tetragonal BaCu2S2, biaxial ε_∥ = +2%, (001) plane by AM05 → calculated bandgap 0.18 eV [lab value: unstrained BaCu2S2 (α, Pnma): band gap = 2.3 eV]
B3 AlP, uniaxial [001] strain of +2.4%, laterally clamped by HSE06@PBE → calculated bandgap 2.26 eV [lab value: unstrained AlP (zincblende, F-43m): band gap = 2.45 eV (298 K, indirect)]
alpha-N2SZr2, biaxial ε_∥ = -1%, (0001) plane by HSE06 → calculated bandgap 1.47 eV [lab value: N2SZr2 (P63/mmc): optical gap = 2.9 eV (film, nanostructure, 99 nm, ellipsometry)]
rock-salt SrSe (space group Fm-3m), -1.6% uniaxial strain along [110] by PBE0@PBE → calculated bandgap 3.69 eV [lab value: unstrained SrSe (NaCl type, Fm-3m): band gap = 3.81 eV (single crystal, 2 K, indirect, X conduction band to Γ valence band)]
ordered Sn0.25Si0.75 (space group P-4m2, #115) by HSE06 → calculated bandgap 0.75 eV
zinc blende SZn, biaxial ε_∥ = +2%, (001) plane by HSE06@PBE → calculated bandgap 3.21 eV [lab value: unstrained SZn (β, zincblende, F-43m): band gap = 3.84 eV]
rock-salt LaP (space group Fm-3m), at 4 GPa by rSCAN → calculated bandgap 0.00 eV
SeZn by PBE+D3 → calculated bandgap 1.30 eV [lab value: band gap = 2.7 eV (p-type)]
ordered Mg0.5Zn0.5Se (space group P3m1, #156), biaxial ε_∥ = +1%, (0001) plane by HSE06@PBE → calculated bandgap 2.57 eV
Al4Ni3Rh (space group Im-3m, #229) by LAK → calculated bandgap 0.00 eV
BaAlGeH (space group P3m1) by r2SCAN0 → calculated bandgap 2.01 eV
LiAsF6 (space group R-3) by GW (G₀W₀@PBEsol) → calculated bandgap 10.29 eV
GaBP2 (space group P3m1), +3% biaxial strain in the (0001) plane by HSE06@PBE → calculated bandgap 1.31 eV
cubic Laves phase LaPt2 by PW91 → calculated bandgap 0.00 eV [lab value: band gap = 0 eV (a metal, no gap)]
wurtzite AlN (space group P63mc), +0.5% biaxial strain in the (0001) plane by GW (G₀W₀@PBE) → calculated bandgap 5.66 eV [lab value: unstrained AlN (adamantine, P63mc): band gap = 6.2 eV (300 K)]
AlB2N2P (space group I-4m2, #119), biaxial ε_∥ = +2.4%, (001) plane by PBE → calculated bandgap 1.16 eV
Si, at 4.5 GPa by PBE → calculated bandgap 0.50 eV [lab value: Si (diamond structure, Fd-3m) at ambient pressure: band gap = 1.12 eV]
calcite CaCO3 (space group R-3c) by HSE06@PBE → calculated bandgap 7.19 eV
cubic Cl2Sr, biaxial ε_∥ = -0.5%, (110) plane by PBE0@PBE → calculated bandgap 7.46 eV [lab value: unstrained Cl2Sr (Fm-3m): band gap = 7.5 eV]
zinc-blende BP (space group F-43m) by PBE+D3 → calculated bandgap 1.29 eV [lab value: band gap = 2.0 eV (adamantine, 300 K)]
Cu2Si2Sr (space group I4/mmm, #139) by LDA → calculated bandgap 0.00 eV
rock salt PbSe (space group Fm-3m, #225) by LDA (remark: doubtful: the gap is so narrow that the bands may be crossed or inverted) → calculated bandgap 0.02 eV [lab value: band gap = 0.26 eV (halite, 298 K)]
AlCu (space group R-3m), on the lattice of PtCu by LDA → calculated bandgap 0.00 eV [lab value: unstrained AlCu (body-centered orthorhombic): band gap = 0 eV (metallic, no gap)]
ordered AlAs0.25P0.75 (space group P-43m, #215) by PBE0 → calculated bandgap 2.67 eV